First-principles data

| Crystal | Symmetry | Case | Method | Remark | Highest optical phonon frequency at Γ [cm-1] | measured |
|---|---|---|---|---|---|---|
| monoclinic Cs5F4Cl | #12 | - | r2SCAN | without LO-TO splitting | 200 | - |
| SrCuO6I | P312 | - | SevenNet-0+D3(BJ) (machine-learned potential) | without LO-TO splitting | 641 | - |
| rhombohedral Ge4Si | #160 | - | MACE-MPA-0 (machine-learned potential) | without LO-TO splitting | 345 | - |
| tetragonal K2InH5 | #123 | - | PBEsol+D3(BJ) | without LO-TO splitting | 1497 | - |
| trigonal MgZn5Te6 | #156 | - | r2SCAN | without LO-TO splitting | 289 | - |
| 4H-Ag | - | - | PBEsol | without LO-TO splitting | 180 | - |
| orthorhombic V2Ni | #69 | -1% (010) biaxial strain | MEAM (force field) | doubtful: it relaxed to a cell whose proportions differ from the given one's by over 8%; without LO-TO splitting | 344 | - |
| Co2ZnSn | Fm-3m | +2.4% biaxial strain in the (110) plane, other dimensions held | PET-OMat-S (machine-learned potential) | without LO-TO splitting | 203 | - |
| tetragonal AgInTe2 | #122 | P = 0.5 GPa | PET-MAD-S 1.6 (machine-learned potential) | without LO-TO splitting | 163 | AgInTe2 (I-42d) at ambient pressure: highest zone-centre phonon = 168 cm⁻¹ (far-infrared reflectivity) |
| cubic Ca3AuN | #221 | uniaxially strained by -1.2% along [001] | r2SCAN | without LO-TO splitting | 364 | - |
| CdZn3S4 | R3m | - | r2SCAN | without LO-TO splitting | 344 | - |
| tetragonal MgZnTe2 | #122 | -0.5% (110) biaxial strain | HSEsol+SOC | without LO-TO splitting | 264 | - |
| tetragonal SrAu2P | #119 | - | PET-OMat-S (machine-learned potential) | without LO-TO splitting | 302 | - |
| cubic LiAg2Si | #225 | with the lattice vectors of LiCu2Si | WC | without LO-TO splitting | 528 | - |
| tetragonal ZrTa2Hf3 | #123 | - | PBEsol | without LO-TO splitting | 150 | - |
| monoclinic Sb2O3 | #14 | (010)-plane biaxial strain: -3.6%, cell clamped out of plane | PET-OMat-S+D3(BJ) (machine-learned potential) | without LO-TO splitting | 610 | unstrained Sb2O3 (Pccn): highest zone-centre phonon = 683.3 cm⁻¹ (powder, Raman) |
| Zr2ZnGa5 | Cmmm | - | HSE06 | without LO-TO splitting | 252 | - |
| CaHfPt2Sn | I-4m2 | - | PBEsol | without LO-TO splitting | 189 | - |
| RuSi2 | I4/mcm | - | PBEsol | without LO-TO splitting | 422 | - |
| InGa2AlP4 | R3m | - | r2SCAN | without LO-TO splitting | 448 | - |
| orthorhombic Ba2CuNiGe6 | #38 | with the lattice vectors of Ba2CuAgGe6 | MACE-MPA-0 (machine-learned potential) | without LO-TO splitting | 171 | - |
| tetragonal Na3LiTe2 | #115 | - | LDA | without LO-TO splitting | 268 | - |
| cubic RuPt | #221 | with the lattice vectors of RuAl | HSE06 | without LO-TO splitting | 225 | - |
| orthorhombic SnCSi | #44 | +1.2% (001) biaxial strain | PBEsol | without LO-TO splitting | 588 | - |